crystal & symmetry & functional & ΔE$_{f}$ [eV atom⁻¹] & experiment \\
\hline
L10 MnGa & P4/mmm & r²SCAN & -0.23 & - \\
Cr2InAs3 & P-6m2 & r²SCAN & -0.30 & - \\
Sn$_{2}$CoO$_{2}$F$_{3}$ & P2$_{1}$/c & r2SCAN+U+rVV10 & -2.05 & - \\
TaScO$_{3}$S & P$\bar{1}$ & r2SCAN+rVV10 & -2.98 & - \\
Ta2N & P-31m & r²SCAN & -1.03 & formation enthalpy = -270.7 kJ/mol (298.15 K, combustion bomb calorimetry) \\
In$_{3}$NiO$_{6}$ & P$\bar{3}$1m & r2SCAN+U & -1.55 & - \\
chalcopyrite ZnGeP2 & I-42d & r2SCAN+rVV10 & -0.28 & formation enthalpy = -96.7 kJ/mol \\
B-phase vanadium dioxide & - & r2SCAN+U & -2.46 & VO2 (α): formation enthalpy = -713.7 kJ/mol, or -2.466 eV/atom (298 K) \\
Hf$_{2}$ZnO$_{5}$ & Cmcm & r²SCAN & -3.18 & - \\
VGaCoO$_{4}$ & Imma & r2SCAN+U & -2.07 & - \\
Cd$_{3}$Cs$_{2}$S$_{6}$ & C2/c & r2SCAN+rVV10 & -0.80 & - \\
Al$_{3}$IrWSi & Amm2 & r²SCAN & -0.47 & - \\